First-principles data

r²SCAN+rVV10 predicts that Ni₃Rb₂Se₄ [Fmmm] has a cell volume per atom of 24.0 Å3/atom.

HSE06 predicts that Pb₂BaF₆ [Immm] has a cell volume per atom of 18.3 Å3/atom.

r²SCAN+rVV10 predicts that cadmium polonide (CdPo) [Fm3̄m] has a cell volume per atom of 29.9 Å3/atom. Experimentally, CdPo (F-43m) has a volume of 37.01 Å³/atom (diffraction).

r²SCAN+rVV10 gives CdMnSe2 [P-4m2] a cell volume per atom of 26.4 Å3/atom.

r2SCAN gives MgZnC [F-43m] a cell volume per atom of 12.1 Å3/atom.

r²SCAN+rVV10 gives HgCsCl₃ [I4/mcm] a cell volume per atom of 30.1 Å3/atom. Experimentally, HgCsCl3 (P21/c) has a volume of 31.11 Å³/atom (diffraction).

r2SCAN predicts that W₄LaNa₅O₁₆ [I4₁/a] has a cell volume per atom of 14.5 Å3/atom. Experiment gives it a volume of 15.02 Å³/atom (300 K, diffraction).

r2SCAN predicts that calcium monofluorophosphate (CaPO₃F) [P6₃mc] has a cell volume per atom of 14.3 Å3/atom.

r²SCAN+rVV10 gives Li2CuAl [R-3m] a cell volume per atom of 13.7 Å3/atom.

r2SCAN predicts that Ga₃Zr₂ [Fdd2] has a cell volume per atom of 17.9 Å3/atom. Experiment gives it a volume of 17.85 Å³/atom (diffraction).

r2SCAN predicts that AlOs₂ReY₂ [C2/m] has a cell volume per atom of 18.2 Å3/atom.

PBEsol gives ScLiSiAs [P4/nmm] a cell volume per atom of 16.5 Å3/atom.

r2SCAN predicts that W₂B₇ [P3̄m1] has a cell volume per atom of 8.5 Å3/atom.

r²SCAN+U+rVV10 gives CrMnNaBr₆ [P312] a cell volume per atom of 25.7 Å3/atom.

r2SCAN predicts that Be₁₆UC₉ [P6₃/mmc] has a cell volume per atom of 7.4 Å3/atom.

r2SCAN predicts that TcRh5 [P-6m2] has a cell volume per atom of 13.8 Å3/atom.

vdW-DF-cx predicts that Ta₃Hg₂S₆ [P6̄m2] has a cell volume per atom of 21.0 Å3/atom.

r2SCAN gives W2MoTc [Fm-3m] a cell volume per atom of 15.4 Å3/atom.

r²SCAN+rVV10 gives Sc₂CI₂ [R3̄m] a cell volume per atom of 23.2 Å3/atom.

r²SCAN+rVV10 predicts that In₁₂Ti₂N [P3̄m1] has a cell volume per atom of 22.3 Å3/atom.

r²SCAN+rVV10 gives gallium selenide (GaSe) [P2/m] a cell volume per atom of 25.6 Å3/atom. Experiment gives GaSe (P63/mmc) a volume of 24.24 Å³/atom (diffraction).

r²SCAN+rVV10 predicts that Cs2Te [Pnma] has a cell volume per atom of 48.6 Å3/atom.

r2SCAN gives CrCo₂O₆ [C2/m] a cell volume per atom of 9.3 Å3/atom.

r2SCAN gives IrRhLu₂ [P4/mmm] a cell volume per atom of 18.5 Å3/atom.

r²SCAN+rVV10 gives BaNaP [P6̄2m] a cell volume per atom of 28.0 Å3/atom. When it is measured, the volume is 28.37 Å³/atom (diffraction).

r2SCAN gives BiCa₂NaH₂ [Cmcm] a cell volume per atom of 22.2 Å3/atom.

r²SCAN+rVV10 gives PbSr₂O₃ [Imm2] a cell volume per atom of 17.2 Å3/atom.

r2SCAN gives sodium lutetium fluoride (NaLuF₄) [Cmc2₁] a cell volume per atom of 16.7 Å3/atom.

r²SCAN+rVV10 gives Rb2KNaO2 [Ibam] a cell volume per atom of 19.7 Å3/atom.

r2SCAN gives K2Ir4BP3 [P4mm] a cell volume per atom of 19.6 Å3/atom.

r2SCAN predicts that Li₄Ca₃C₅O₁₅ [C2] has a cell volume per atom of 11.1 Å3/atom.

r2SCAN predicts that CdLa₂O₂Se₂ [P4₂/nmc] has a cell volume per atom of 22.3 Å3/atom.